tetragonal CoPtNi2Si4 [I4mm] (biaxially strained by +2.4% in the (001) plane, cell otherwise fixed) was studied in HISS, where its calculated bandgap equals 0.0 eV.

Within TM, TiHfN2 [R-3m] (at 6 GPa) is found to have a calculated bandgap of 0.0 eV.

trigonal Co2Al3 [P-3m1] ((11-20) plane strained biaxially by +2%) was studied in WC, where its calculated bandgap equals 0.0 eV.

rhombohedral NaYO2 (sodium yttrium oxide) [R-3m] was studied in HSE, where its calculated bandgap equals 6.1 eV.

trigonal BeZn2SeTe2 [P3m1] was studied in HSE, where its calculated bandgap equals 1.8 eV.

Within r²SCAN, tetragonal CrPt3 [I4/mmm] (moments alternating up-down-up-down) is found to have a calculated bandgap of 0.0 eV.

triclinic C18H4I4N4S4 [P-1] (under 6 GPa pressure) was studied in r2SCAN+rVV10, where its calculated bandgap equals 1.2 eV.

Within HSE, monoclinic SnMoSe4 [Cm] is found to have a calculated bandgap of 0.0 eV.

Within r²SCAN, rhombohedral B7As3Sb4 [R3] (biaxially strained by -3.6% in the (0001) plane, cell otherwise fixed) is found to have a calculated bandgap of 0.8 eV.

Within HSE12, Al3B2Sb5 [I-4m2] is found to have a calculated bandgap of 0.9 eV.

orthorhombic InAl3P4 [Amm2] (biaxially strained by +2% in the (100) plane, cell otherwise fixed) was studied in r2SCAN0, where its calculated bandgap equals 2.9 eV.

In experiments on unstrained GaSe (R3m), the band gap is 2.0 eV. γ-GaSe [R3m] (+0.5% uniaxial strain along [11-20]) was studied in LDA, where its calculated bandgap equals 0.7 eV.

Experimentally, unstrained PbSnO3 (Fd-3m) has a band gap of 2.8 eV (powder, UV-vis diffuse reflectance). Within HSE, rhombohedral PbSnO3 (lead metastannate) [R-3] ([1-100] axis strained uniaxially by +3%) is found to have a calculated bandgap of 4.0 eV.

When GaP (phase not stated) is measured, the band gap is 2.24 eV (indirect, fundamental absorption edge). Within HSE, rock-salt gallium phosphide [Fm-3m] is found to have a calculated bandgap of 0.0 eV.

Within GAM, tetragonal Ta5WV4 [P4/mmm] is found to have a calculated bandgap of 0.0 eV.

Within HSE, BaZrPb2O6 [P4mm] is found to have a calculated bandgap of 1.5 eV.

Within HSE, Fe3Ni7 [C2/m] (+4.5% biaxial strain in the (001) plane, other dimensions held) is found to have a calculated bandgap of 0.0 eV.

monoclinic Si2H2Cl4 [P21/c] (under 6 GPa pressure) was studied in HISS, where its calculated bandgap equals 5.9 eV.

Experiment gives NbIr (phase not stated) a band gap of 0 eV (a metal, no gap). Within GW (G0W0 from PBEsol), CuAu-type NbIr is found to have a calculated bandgap of 0.0 eV.

Within r²SCAN, tetragonal Sr2Cu3GaSn4 [P-4m2] is found to have a calculated bandgap of 0.0 eV.

In experiments on unstrained LuVO4 (I41/amd), the band gap is 3.76 eV (optical absorption). Within DD-RSH-CAM, scheelite-type lutetium orthovanadate ((001) plane strained biaxially by -0.8%) is found to have a calculated bandgap of 5.6 eV.

In the lab, Bi2Te3 (R-3m) at ambient pressure shows a band gap of 0.14 eV (298 K, indirect). Within LDA, monoclinic Bi2Te3 (bismuth telluride) [C2/m] (under 1 GPa pressure) is found to have a calculated bandgap of 0.0 eV.

tetragonal HgMg4S5 [I-4] was studied in HSE, where its calculated bandgap equals 3.5 eV.

orthorhombic AlGaS3 [Pmm2] (at the lattice parameters of AlGaSe3) was studied in HSE03, where its calculated bandgap equals 2.4 eV.

As measured, Te (hexagonal, P3121) has a band gap of 0.34 eV. Within HSE12s, Te [P212121] is found to have a calculated bandgap of 0.0 eV.

Within r2SCAN+rVV10, tetragonal FeIr8 [I4/mmm] is found to have a calculated bandgap of 0.0 eV.

tetragonal Sc2Fe9Ga [P4/mmm] was studied in HSE, where its calculated bandgap equals 0.0 eV.

tetragonal ZnAc2O4 [I4/mmm] ((001) plane strained biaxially by -1%) was studied in r2SCANh, where its calculated bandgap equals 1.9 eV.

Experiment gives SiO2 (phase not stated) a band gap of 9.0 eV (300 K). SiO2 [P-3m1] was studied in rVV10, where its calculated bandgap equals 5.6 eV.

Within HSE, LuTe [P-6m2] is found to have a calculated bandgap of 0.0 eV.

GdCoPbSi2 [Fmm2] was studied in HSE, where its calculated bandgap equals 0.0 eV.

monoclinic Ba2GaSnP [P21/m] was studied in HSE, where its calculated bandgap equals 0.3 eV.